First-principles data

Ruddlesden–Popper dipotassium nickel tetrafluoride; SevenNet-l3i5 (machine-learned potential); cell volume per atom: 15.7 Å³/atom; vs lab value: volume = 15.06 Å³/atom (diffraction)
ZrTi3Si4 (Pm, monoclinic), ε_[010] = -3%, uniaxial; MACE-MPA-0 (machine-learned potential); cell volume per atom: 15.4 Å³/atom
VWMo2Si8 (I-4m2); PET-OMAD-S (machine-learned potential); cell volume per atom: 13.1 Å³/atom
TiTaCo6 (P4/mmm, tetragonal); MACE-MPA-0 (machine-learned potential); cell volume per atom: 11.9 Å³/atom
HfTi2 (C2/m, monoclinic), ε_[001] = +2.4%, uniaxial; r²SCAN; cell volume per atom: 19.2 Å³/atom
CuAu-ordered InGaSb2 (P-4m2); PBEsol+D3(BJ); cell volume per atom: 30.3 Å³/atom
RbPb2PBr2 (P-6m2), +2% biaxial strain in the (0001) plane; RPBE; cell volume per atom: 36.6 Å³/atom
GaAl3In2N6 (P3m1, trigonal); PET-MAD-S 1.6 (machine-learned potential); cell volume per atom: 12.2 Å³/atom
Sn2GeSiO8 (Cmmm), -0.5% biaxial strain in the (010) plane; GGA-PBEsol; cell volume per atom: 10.3 Å³/atom
Na3TaNb2O9 (P-3m1, trigonal), P = 15 GPa; PET-OMat-S (machine-learned potential); cell volume per atom: 11.9 Å³/atom
MgHgS2 (R3m, rhombohedral), (0001)-plane biaxial strain: -1.2%; LDA; cell volume per atom: 23.0 Å³/atom
HfZr3O8 (P1, triclinic), (001)-plane biaxial strain: -3%; MACE-MPA-0+D3(BJ) (machine-learned potential); cell volume per atom: 11.6 Å³/atom
ε-FeSi (P213); GGA-PBEsol; cell volume per atom: 10.8 Å³/atom
BaPt5 (P6/mmm), -0.75% biaxial strain in the (0001) plane; SevenNet-0 (machine-learned potential); cell volume per atom: 19.8 Å³/atom
Ti2SeS (Imm2); GGA-PBEsol; cell volume per atom: 15.4 Å³/atom
TaVS5 (I4mm, tetragonal); PET-OMat-S (machine-learned potential); cell volume per atom: 32.1 Å³/atom
Ga3Al2PAs4 (R3m, rhombohedral), ε_[0001] = -1%, uniaxial; MACE-MPA-0+D3(BJ) (machine-learned potential); cell volume per atom: 22.2 Å³/atom
Pt5Ge2Si3 (C2/m, monoclinic); GGA-PBEsol; cell volume per atom: 16.1 Å³/atom
Zn2SSe (P-4m2, tetragonal); GGA-PBE; cell volume per atom: 21.8 Å³/atom
Sn2GeSi3N8 (Pm), -2% biaxial strain in the (010) plane; PET-OMat-S (machine-learned potential); cell volume per atom: 12.4 Å³/atom
Zn2PCl (P3m1), -3.6% biaxial strain in the (0001) plane; LDA; cell volume per atom: 19.8 Å³/atom
InGa3Te4 (P3m1, trigonal), (0001)-plane biaxial strain: -2%; PBE+D3(BJ); cell volume per atom: 30.2 Å³/atom
CuMn2BiSe4 (Cm), -2% uniaxial strain along [010]; PET-OMat-S (machine-learned potential); cell volume per atom: 26.4 Å³/atom
CSn2SiO8 (P3m1, trigonal); GGA-PBEsol; cell volume per atom: 20.0 Å³/atom
AgAu2Sn (F-43m); SCAN; cell volume per atom: 18.7 Å³/atom
Sn4S5Se3 (Cm, monoclinic), (100)-plane biaxial strain: -3%; LDA; cell volume per atom: 22.7 Å³/atom
MnFe3Ni4 (P2/m, monoclinic), (001)-plane biaxial strain: +1.5%; MEAM (force field); cell volume per atom: 11.8 Å³/atom
Ge2Si3O10 (C2, monoclinic); r²SCAN; cell volume per atom: 22.6 Å³/atom
SnGeO4 (I-4m2, tetragonal); r²SCAN; cell volume per atom: 12.0 Å³/atom
silver monochloride (AgCl) (P6_3/mmc, hexagonal); GGA-PBE; cell volume per atom: 26.7 Å³/atom; vs lab value: AgCl (Fm-3m): volume = 21.33 Å³/atom (diffraction)
FeCo4Ni3 (P-4m2, tetragonal); PET-OMat-S (machine-learned potential); cell volume per atom: 10.9 Å³/atom
Hf3O8 (Cmmm, orthorhombic); LDA; cell volume per atom: 13.1 Å³/atom